DFT results

r2SCAN predicts that the (221) surface of BiAuCl4 (space group P4122) has a surface formation energy of 0.11 J m-2. r2SCAN predicts that the (011) surface of LiGdSi2N4 (space group Pc) has a surface formation energy of 1.58 J m-2. r2SCAN+rVV10 gives AlLaN₂ (space group P3₁21) a calculated density of 5.54 g/cm^3, an E_hull (compound itself excluded from the hull) of 6 meV atom⁻¹ and a cohesive energy Ec of 6.04 eV/atom. r2SCAN+D4 predicts that La5Au2Bi3Sb2 (space group P-3m1) has a computed bandgap energy of 0.00 eV. the study of a defect (r2SCAN, against HSE06's band edges) predicts that an interstitial H atom in Au₂ZnSiTe₄ (space group I4̄) has an E_form (mid-gap Fermi level, growth conditions favoring the defect) of 1.51 eV. the study of adsorption in HSE06+D4 (starting from r2SCAN's structures) gives a (130)-oriented TaTi₂C₃ surface (space group Immm) an E_ads(H) from HSE06+D4 of -0.25 eV. r2SCAN gives Ag3Ti4S8 (space group R3m) a magnetic moment per atom of 0.00 μ_B/atom. TDDFT on the F centre (PBE0, in an embedded cluster) predicts that Sr3CaO4 (space group Pm-3m) has a mean F-center absorption energy (TDDFT) of 3.24 eV, a TD-DFT energy of the lowest component of the F-centre absorption band of 3.24 eV and a F-centre absorption band splitting by time-dependent density functional theory of 0.00 eV. r2SCAN gives ordered Hf₀.₇₅Zr₀.₂₅O₂ (space group C2/c) a formation enthalpy of -3.75 eV/atom. r2SCAN+rVV10 gives Ag₃AsSe₄ (space group Pmn2₁) a calculated density of 6.02 g/cm^3, an E_hull (compound itself excluded from the hull) of 39 meV atom⁻¹ and a cohesive energy Ec of 3.00 eV/atom. band alignment in G0W0 (on r2SCAN's bands) gives a (112̄2)-oriented Zn₃BaO₄ surface (space group P3₁21) (remark: from the mean of two faces 1.0 eV apart) an ionisation energy of the most stable surface (G₀W₀) of 6.32 eV and an EA (G0W0) of 2.82 eV. HSEsol gives Cd₂FeB₂F₁₄ (space group P1̄) a computed smallest direct band-gap energy Eg,dir of 2.31 eV, a computed band gap including spin-orbit coupling of 2.15 eV, a calculated density of 3.65 g/cm^3 and an E_hull (compound itself excluded from the hull) of 23 meV atom⁻¹. r2SCAN gives Al₂VO₈P (space group C2) a magnetic moment per atom of 0.00 μ_B/atom. rev-vdW-DF2 predicts that CuLi₃Cs₄Se₂S₂ (space group P4̄m2) has a magnetic moment per atom of 0.00 μ_B/atom. Experiment gives AuCsTe (Pmma) a volume of 39.55 Å³/atom (diffraction). HSEsol predicts that AuCsTe (space group Pmma) has an atomic volume of 39.0 Å^3/atom. HSEsol predicts that Ti₁₆Ge₈O₄₇Se (space group P1) has a formation enthalpy of -2.64 eV/atom. PBEsol predicts that PtLi (space group P6̄m2) has a magnetic moment per atom of 0.00 μ_B/atom. Measurements on Lu2Si2O7 (C2/m) find an optical gap of 7.15 eV (10 K, exciton peak in synchrotron VUV luminescence excitation). Measurements on Lu2Si2O7 (type C (monoclinic), C2/m) find a density of 6.1 g/cm³ (powder, X-ray density). HSE06 predicts that Lu2Si2O7 (space group Fd-3m) has a computed smallest direct band-gap energy Eg,dir of 7.16 eV, a computed band gap including spin-orbit coupling of 6.98 eV, a calculated density of 8.00 g/cm^3 and an E_hull (compound itself excluded from the hull) of 145 meV atom⁻¹. r2SCAN gives a (101̄0)-oriented SnCu₃ surface (space group P6₃/mmc) a work function φ of 4.49 eV. PBEsol predicts that TiPt5Si (space group P4/mmm) has a shear modulus μ of 109 GPa and a Young's modulus of elasticity of 285 GPa. r2SCAN+U+rVV10 predicts that Ti₁₆GdGe₁₅O₄₇N (space group P1) has a B0 of 56 GPa. r2SCAN gives the (10-1) surface of Ni12Sb3As2 (space group P2/m) (remark: on (10−1), next to Ni) a kinetic barrier to dissociation of surface-bound H₂ with the r2SCAN meta-GGA of 0.31 eV, a TS energy for H₂ bond scission calculated with the r2SCAN meta-GGA of -0.15 eV and a DFT-r2SCAN energy of side-by-side H₂ dissociation products of -0.56 eV. r2SCAN predicts that ordered Ta₁.₅Nb₀.₅WRe₂ (space group I4/mmm) has an atomic volume of 16.1 Å^3/atom. r2SCAN+rVV10 predicts that CsLiZn12Al2 (space group P-62m) has a formation enthalpy of -0.02 eV/atom. HSE06 gives SnNaOF₃ (space group P2₁/c) a formation enthalpy of -2.46 eV/atom. HSE06 predicts that Mg₂OS (space group Pmmn) has a computed smallest direct band-gap energy Eg,dir of 4.37 eV. r2SCAN+rVV10 gives MoO₃-II a magnetic moment per atom of 0.00 μ_B/atom. r2SCAN gives a neutral O vacancy in NbBiO₄ (space group P1̄) (O-rich regime) an E_form of 4.09 eV. r2SCAN+rVV10 predicts that a (001)-oriented MgSrCl₄ surface (space group I4₁/a) has a surface formation energy of 0.36 J m-2. r2SCAN+rVV10 predicts that MgIn₂P₄S₁₂ (space group P2) has a B0 of 29 GPa. HSEsol predicts that ordered BSe₀.₅S₀.₅ (space group R3m) has an atomic volume of 15.5 Å^3/atom. r2SCAN gives Al₄₇Lu₂B₉₈ (space group P6/m) an atomic volume of 8.6 Å^3/atom.